Simulation summary

formula & space group & system & experiment & method & remark & result \\
\hline
orthorhombic ordered Sn₀.₂₅Si₀.₇₅ & Fmm2 & sheared by +3.6% between the [100] and [001] axes & - & DFT-LDA & doubtful: so small a gap may close between the k-points & calculated bandgap 0.0 eV \\
tetragonal TiW₄Ru₅ & P4/mmm & - & - & PET-MAD-S 1.6 (machine-learned potential) & - & cell volume per atom 15 A^3/atom \\
hcp Co & P6₃/mmc & -3% (0001) biaxial strain & unstrained Co (P63/mmc): volume = 11.08 Å³/atom (diffraction) & MEAM (force field) & - & cell volume per atom 11 A^3/atom \\
ZrSnS4 & P2/m & -2% uniaxial strain along [001] & - & PBE+D3(BJ) & - & strain-induced change in total energy 2.305 meV atom⁻¹; applied uniaxial stress (σ > 0 for tension) -1.687 GPa \\
rhombohedral SrAl₂ZrO₆ & R32 & under an applied pressure of 4 GPa & - & MACE-MPA-0 (machine-learned potential) & - & cell volume per atom 10 A^3/atom \\
Li3LaBi2 & P-3m1 & +1% biaxial strain in the (0001) plane & - & r²SCAN+D3(BJ)-ATM & - & lowest zone-center optical phonon frequency (negative if imaginary) 63.93 cm^-1 \\
Bi₃SbTe₆ & - & two-dimensional crystal, -2.4% uniaxial strain along the shortest lattice vector & - & HSE06@PBE & - & calculated bandgap 1.3 eV \\
monoclinic ordered SnS₀.₂₅Se₀.₇₅ & Pm & - & - & rev-vdW-DF2 & - & effective mass of electrons 0.18 m_0 \\